1. SrCo2Sn2O8 (P1): PBE+U magnetic moment 0.61 μB per atom
2. trigonal TaWSSe₃ (P3m1, no. 156), (0001)-plane biaxial strain: +1.5%: PBE+D3(BJ) lattice constant a 3.366 Å, c 12.48 Å, mass per unit volume 8.594 g/cc, mean nearest-neighbour (NN) spacing 2.533 Å, shortest W–neighbor distance in the first coordination shell 2.446 Å, longest W–neighbour distance in the first coordination sphere 2.561 Å
3. monoclinic HfO₂ (P2₁/c, no. 14), (001)-plane biaxial strain: +2%, cell clamped out of plane: PW91 directionally averaged hole effective mass (harmonic mean) 2.286 m_0, elastic strain energy 14.50 meV per atom, mean biaxial stress (tension positive) 9.350 GPa
4. trigonal Co₂NiCu₂ (P3m1, no. 156), ε_[0001] = -0.75%, uniaxial: DFT (PBEsol) largest single-site spin moment (m_max) 1.610 Bohr magnetons, uniaxial stress σ (positive in tension) -2.402 GPa
5. rock salt PbTe (Fm3̄m, no. 225), ε_[001] = -1.2%, uniaxial: PBE0 calculated direct gap E_g,dir 1.666 eV [experiment: unstrained PbTe (rocksalt, Fm-3m): smallest direct gap = 0.32 eV (300 K)]
6. WMoTeSe3 (P1), +2% uniaxial strain along [001]: r2SCAN+rVV10 lattice constant a 3.347 Å, b 5.929 Å, c 13.85 Å, mass per unit volume 8.024 g/cc, mean nearest-neighbour (NN) spacing 2.564 Å, shortest Se–neighbor distance in the first coordination shell 2.533 Å
7. trigonal VSnSe₄ (P3m1, no. 156), pressure: 1.5 GPa: PBE+D3(BJ) N(E) within ~0.2 eV of E_F 0.406 states/eV per atom, spin polarization near the Fermi level 69.53 %, largest single-site spin moment (m_max) 1.264 Bohr magnetons
8. trigonal HfNb₂Mo₃N₆ (P3m1, no. 156), ε_[11̄00] = -3%, uniaxial: DFT (r2SCAN) calculated energy band gap 0.00 eV
9. monoclinic P₄S₅ (P2₁/m, no. 11), applied [100]–[010] shear of +3.6%: PBEsol+D3(BJ) (remark: doubtful) directionally averaged hole effective mass (harmonic mean) 1.936 m_0
10. trigonal Li₂F (P3̄m1, no. 164): LDA (VWN) calculated energy band gap 0.00 eV
11. monoclinic W₄SeS₇ (Cm, no. 8): PBE+D3(BJ) shortest W–neighbor distance in the first coordination shell 2.401 Å, longest W–neighbour distance in the first coordination sphere 2.531 Å
12. trigonal Ta₆CN₂ (P3̄1m, no. 162), 67% unlike-species pairs, P3̄1m ordering: DFT (r2SCAN) mass per unit volume 15.40 g/cc, mean nearest-neighbour (NN) spacing 2.162 Å
13. monoclinic TaNbO₅ (Pm, no. 6): rSCAN (remark: doubtful: it includes the strain energy of another functional's geometry) formation energy per atom -3.00 eV per atom
14. AlAsO4 (P3121): DFT (r2SCAN) effective mass of electrons 0.50 m_0
15. tetragonal NbP (I4₁md, no. 109): DFT (PBE) lattice constant a 3.342 Å, c 11.45 Å, mass per unit volume 6.435 g/cc, mean nearest-neighbour (NN) spacing 2.542 Å [experiment: a = 3.335, c = 11.379 Å (non-centrosymmetric tetragonal, 300 K, powder XRD), density = 6.5 g/cm³ (tetragonal, 298 K)]
16. orthorhombic Ta₃NbC₄ (Cmmm, no. 65): rev-vdW-DF2 volume 11.0 Å³ per atom
17. Ba2TiSnO6 (P4/mmm), +2% biaxial strain in the (110) plane: DFT (r2SCAN) volume 13.8 Å³ per atom
18. W2MoTe2SSe3, sheet, -1.5% biaxial strain in its plane: DFT (PBE) elastic strain energy 6.386 meV per atom, mean normal membrane stress (tension positive) -2.075 N/m
19. Sn₂TeSSe₂, ultrathin sheet, in-plane ε_xx = ε_yy = +1.5%: DFT (PBE) (remark: doubtful) workfunction 5.24 eV
20. L12 Pd₃Pt, using the Pd₃Fe cell parameters: MACE-MPA-0 (machine-learned potential) longitudinal sound velocity v_l (polycrystalline) 4.666 km/s, shear sound speed (polycrystalline) 2.184 km/s, θ_D from elastic constants 298.1 K
21. RbCu4S3 (P4/mmm), +3.6% shear strain between [110] and [001]: TPSS N(E) within ~0.2 eV of E_F 0.519 states/eV per atom
22. hexagonal Fe₃Sn (P6₃/mmc, no. 194), collinear AFM, moments changing sign from one (0001) plane to the next: DFT (PBEsol) magnetic moment 0.00 μB per atom [experiment: Fe3Sn (P63/mmc): saturation moment per atom = 1.7 μB (single crystal, 2 K, SQUID magnetometry)]
23. cubic Fe₃Ge (Pm3̄m, no. 221): BLYP N(E) within ~0.2 eV of E_F 0.750 states/eV per atom, ⟨v_F⟩ 2.690 10⁵ m/s, spin polarization near the Fermi level -42.54 %, largest single-site spin moment (m_max) 2.227 Bohr magnetons [experiment: ordered moment = 2.2 μB (for Fe, by magnetisation measurements)]
24. L10 PtZn (P4/mmm, no. 123): MACE-MPA-0 (machine-learned potential) volume 14.6 Å³ per atom [experiment: volume = 14.40 Å³/atom (diffraction)]